Computed values

Formula & Space group & Case & Theory & Remark & Net moment [μB/atom] & experiment \\
\hline
Ni3Sn-type Ni$_3$In & - & external pressure of 16 GPa & DFT-r2SCAN & - & 0.20 & - \\
Ba3Mn2O3S4 & P63 & on the lattice of Ba3V2O3S4 & r2SCAN+rVV10 & - & 0.50 & - \\
MnSn$_2$ & I4/mcm & (110)-plane biaxial strain: +2.4% & DFT-HSE06 & - & 1.30 & - \\
CoCuAuNi$_2$ & P4mm & (001)-plane biaxial strain: +0.8% & DFT-PBEsol & - & 0.50 & - \\
tetragonal PbFeBa2S6 & P4/mmm, tetragonal & - & DFT-HSE06 & - & 0.37 & - \\
MnPtAl & P6$_3$/mmc & - & AM05+SOC & - & 1.21 & - \\
NbCu$_7$ & Fm-3m & - & DFT-PBEsol & doubtful: a missing or small moment may come from starting with too little spin, or none & 0.00 & - \\
TiAl3-type VPt$_3$ & - & (100)-plane biaxial strain: -0.75% & DFT-r2SCAN & - & 0.26 & unstrained VPt3 (I4/mmm): saturation moment per atom = 0.025 μB (4.2 K, high-field magnetization to 150 kOe) \\
OsMn$_2$Al$_3$ & P4/mmm & - & PBEsol+SOC & - & 0.71 & - \\
ReRh$_5$Ni$_2$ & I4/mmm & external pressure of 8 GPa & mBEEF & - & 0.22 & - \\
Cu$_2$BiMnSe$_4$ & I-42m & - & AM05 & - & 0.50 & - \\
Sc$_4$CoZnAlGa & R3m & - & DFT-r2SCAN & - & 0.09 & - \\
Ru$_3$Co$_2$ & I4/mmm & +1.2% uniaxial strain parallel to [001] & DFT (LDA) & doubtful & 0.37 & - \\
CoNi$_3$Cu$_2$ & P3m1 & -1.2% uniaxial strain parallel to [11-20] & DFT-PBEsol & - & 0.53 & - \\
Sr$_4$CrFeO$_6$ & C2/m & - & DFT-PBEsol & - & 0.13 & - \\
MnGeSe$_4$ & P2/m & spins antiparallel between neighbouring (100) planes & rev-vdW-DF2 & - & 0.00 & - \\